Simulation summary

MoSeTe (P-3m1, no. 164), freestanding sheet, 1-layer-thick film by PBE+D3(BJ) (remark: doubtful) -> ionisation energy 5.5 eV
TiAu4 (I4/m, no. 87) by DFT (LDA) (remark: doubtful) -> D(E) averaged from about 0.2 eV below to about 0.2 eV above EF 0.482 states/eV per atom
(001) alpha-tellurium(IV) oxide surface, 9.3 Å thick by hybrid DFT (HSE06) -> ionisation energy 6.1 eV
molybdenum mononitride (P6_3/mmc, no. 194) by DFT (r2SCAN) (remark: doubtful: it includes the strain energy of another functional's geometry) -> formation enthalpy -0.5 eV/atom [measured: MoN (phase not stated): formation enthalpy = -17 kcal/mol]
Au2Cu (P-3m1, no. 164) by PET-MAD-S 1.6 (machine-learned potential) -> formation enthalpy 0.0 eV/atom
CeSnO4 (I41/amd) by DFT-PBE -> V/N 15 A^3/atom
lead monoxide (Pmn2_1, no. 31), freestanding sheet, 3L by DFT (LDA) -> E_vac − E_CBM 3.1 eV
titanium(IV) selenide, Sb incorporated on the Ti sublattice in a sheet, 14.3% Sb-doped, at an in-plane biaxial strain of +3% by WC -> D(E) averaged from about 0.4 eV below to about 0.4 eV above EF 0.242 states/eV per atom
ordered CuIn0.5Ga0.5O2 (P-3m1, no. 164) by DFT-PBE -> unit-cell parameter a 3.186 Å, unit-cell edge length c 11.64 Å
CrSb2 (Pnnm) by DFT (LDA) -> total magnetic moment per atom 0.7 μ_B/atom [measured: CrSb2 (I4/mcm): saturation moment per atom = 0.4 μB (saturation moment)]
BiSbTe2Se (R3m), sheet, 3 layers by HSE06@PBE -> calculated band gap 0.4 eV
BiSbTe3 (C2/m, no. 12) by PBE+D3(BJ) -> V/N 32 A^3/atom
(110) sphalerite zinc(II) selenide surface, 8.1 Å thick by DFT-PBE -> average nearest-neighbour interatomic distance 2.427 Å, slab thickness between the outermost nuclei 6.448 Å, shortest interatomic distance d_min 2.417 Å
Hg4ZnTe5 (Imm2), (100) surface, 9.0 Å film by PET-OMat-S+D3(BJ) (machine-learned potential) -> surface energy σ 0.3 J/m2
Y2PS (P4/mmm) by AM05 -> bulk modulus K 97 GPa
CdZn5Te6 (P1) by DFT (r2SCAN) -> unit-cell parameter a 4.369 Å, b-axis lattice constant 7.588 Å, unit-cell edge length c 11.58 Å
(11-20) LiNbO3-type zinc metatitanate surface (R3c, no. 161), 7.7 Å thick by DFT-PBE -> ionisation energy 7.0 eV
GeSi3 (P3m1), (11-20) surface, 5.8 Å film, hydrogen-capped by GLLB-SC -> calculated smallest direct gap 3.656 eV
(001) elemental iron surface (Fm-3m, no. 225), 7.3 Å thick by DFT-PBEsol (remark: doubtful) -> surface energy σ 3.2 J/m2 [measured: Fe (phase not stated): mean surface energy = 2.08 J/m² (at the melting point)]
CuAu-I-type GaSb0.5As0.5 by RPBE (remark: doubtful: it includes the strain energy of another functional's geometry) -> E_mix (ref. GaAs and GaSb, both F-43m) 27.93 meV per atom
6R-TaSe2 (R3m), sheet, 4 layers by DFT (r2SCAN) (remark: doubtful) -> work function Φ 5.5 eV [measured: TaSe2 (P63/mmc): work function = 5.5 eV (film, 4 layers, in-situ ultraviolet photoemission)]
(100) Ga2AlSbAs2 surface (Imm2, no. 44), 8.3 Å thick by PBE+D3(BJ) -> ionisation energy 4.7 eV
trirutile magnesium antimonate by DFT-PBEsol -> calculated band gap 1.3 eV [measured: band gap = 4.05 eV (powder, UV-vis diffuse reflectance)]
ZrO2 (Pca21) by rigid-ion Morse (force field) -> V/N 11 A^3/atom [measured: volume = 11.28 Å³/atom (diffraction)]